First-principles data

## ordered Ga0.625Al0.375Se [P3m1, no. 156], (0001) in-plane biaxial strain of +1%
HSE06@PBE results
computed minimum direct energy gap: 1.811 eV

## InGaAl2P4 [Pm]
HSE06@PBE results
computed minimum direct energy gap: 2.248 eV

## molybdenum tin sulfide Mo3SnS8 [P-6m2, no. 187], +1% equibiaxial strain in (0001), other strain components zero
r2SCAN+D3(BJ) results
computed minimum direct energy gap: 1.343 eV

## Hf2SSe3 [P3m1], -2% biaxial strain in the (0001) plane
r2SCAN+rVV10 results
computed minimum direct energy gap: 1.500 eV
expt.: unstrained Hf2SSe3 (alloy, P-3m1): band gap 1.35 eV (300 K, optical absorption edge)

## ZnSiO3 (zinc metasilicate) [C2/m, no. 12]
HSEsol results
computed minimum direct energy gap: 4.471 eV

## ordered W0.5Mo0.5Se2 [P-3m1, no. 164]
rev-vdW-DF2 results
computed minimum direct energy gap: 1.271 eV
expt.: W0.5Mo0.5Se2 (alloy, P63/mmc): smallest direct gap 1.56 eV (optical absorption at room temperature)

## SnPt2S3Se3 [P3m1, no. 156], +1.5% strain along [11-20], no Poisson relaxation
PBE0@PBE results
computed minimum direct energy gap: 1.979 eV

## NiAs-type barium oxide [P6_3/mmc, no. 194], -2.4% uniaxial strain parallel to [1-100]
LDA results
computed minimum direct energy gap: 2.389 eV
expt.: unstrained BaO (NaCl type, Fm-3m): smallest direct gap 3.98 eV (single crystal, 2 K, direct gap at X point)

## HfCl4 (hafnium tetrachloride) [P2/c, no. 13]
HSE06@PBE results
computed minimum direct energy gap: 5.489 eV

## Cu2InAlTe4 [I-4], +2.4% uniaxial strain along [110]
r2SCAN+rVV10 results
computed minimum direct energy gap: 0.920 eV

## CdI2-type MgI2 [P-3m1]
WC results
computed minimum direct energy gap: 3.649 eV

## ZrPCl [P3m1], +0.8% biaxial strain in the (0001) plane
HSE06@PBE results
computed minimum direct energy gap: 2.818 eV

## indium gallium aluminum phosphide InGa3Al2P6 [P-4m2, no. 115], (110) in-plane biaxial strain of -2%
rSCAN results
computed minimum direct energy gap: 1.555 eV

## 2H-silicon carbide, initial structure: wurtzite
GFN1-xTB (tight binding) results
computed minimum direct energy gap: 4.218 eV
expt.: SiC (cubic, F-43m): smallest direct gap 6.0 eV (300 K)

## CdPTe3 [C2/m, no. 12], (001) in-plane biaxial strain of +3.6%
PBEsol+D3(BJ) results
computed minimum direct energy gap: 0.629 eV

## SnSSe [Cm, no. 8], (001) in-plane biaxial strain of -1.6%
GLLB-SC results
computed minimum direct energy gap: 1.547 eV

## 2H-zinc sulfide, +1.5% uniaxial strain parallel to [0001]
rev-vdW-DF2 results
computed minimum direct energy gap: 1.836 eV
expt.: unstrained ZnS (2H, P63mc): band gap 3.91 eV (2 K, gap at Gamma)

## YBi2O4Cl [P4/mmm, no. 123]
PBE0@PBE results
computed minimum direct energy gap: 3.441 eV

## InS [R3m]
HSE06+D4 results
computed minimum direct energy gap: 1.553 eV
expt.: InS (orthorhombic, Pnnm): smallest direct gap 2.58 eV (single crystal, 10 K, optical absorption)

## SnGeSi2O8 [Cmm2], -3% biaxial strain in the (001) plane, other dimensions held
PBEsol results
computed minimum direct energy gap: 3.102 eV

## ordered Ge0.8Si0.2 [Imma, no. 74]
GFN1-xTB (tight binding) results
remark: doubtful: the gap is so narrow that the bands may be crossed or inverted
computed minimum direct energy gap: 0.028 eV
expt.: Ge0.8Si0.2 (hexagonal (lonsdaleite, 2H) random alloy, P63/mmc): band gap 0.57 eV (nanostructure, 4 K, photoluminescence)

## TaNbO5 [P21/m], at 4 GPa
PBEsol results
computed minimum direct energy gap: 2.715 eV

## gallium aluminum nitride GaAl2N3 [P3m1, no. 156]
GW (G₀W₀@PBE) results
computed minimum direct energy gap: 4.420 eV
expt.: GaAl2N3 (alloy, P63mc): band gap 4.87 eV (film, optical transmittance and reflectance)

## copper silver chloride CuAgCl2 [P-4m2, no. 115], pressure: 4 GPa
PBE0 results
computed minimum direct energy gap: 2.744 eV

## MgZn3S2Se2 [Amm2, no. 38]
revPBE results
computed minimum direct energy gap: 1.908 eV

## BN (boron nitride) [P6_3/mmc, no. 194], +2% equibiaxial strain in (0001), other strain components zero
r2SCAN+rVV10 results
computed minimum direct energy gap: 3.977 eV
expt.: BN (hexagonal (h-BN), P63/mmc): smallest direct gap 6.4 eV (film, 300 K, photocurrent spectroscopy)

## MgO (magnesium oxide) [P4_2/mnm, no. 136], fixed ZnO cell
HSE06 results
computed minimum direct energy gap: 5.141 eV
expt.: unstrained MgO (rocksalt, Fm-3m): band gap 7.5 eV (direct)

## strontium aluminum hafnium oxide SrAl6HfO12 [C2, no. 5], +1.5% equibiaxial strain in (001), other strain components zero
HSE06@PBE results
computed minimum direct energy gap: 5.147 eV

## ordered Zr0.25Ti0.75O2 [C2/m, no. 12], +2% equibiaxial strain in (001), other strain components zero
GFN1-xTB (tight binding) results
computed minimum direct energy gap: 1.513 eV

## ScGe2SbTe5 [P3m1, no. 156], (0001) in-plane biaxial strain of -0.5%
PBEsol0 results
computed minimum direct energy gap: 1.278 eV

## CaTiO3 (calcium titanate) [Pm-3m, no. 221]
HSE06 results
computed minimum direct energy gap: 3.832 eV
expt.: CaTiO3 (orthorhombic perovskite, Pnma): smallest direct gap 3.5 eV (Gamma-Gamma, approximate)

## InAl3P2As2 [Pmm2, no. 25], pressure: 1 GPa
PBE results
computed minimum direct energy gap: 1.359 eV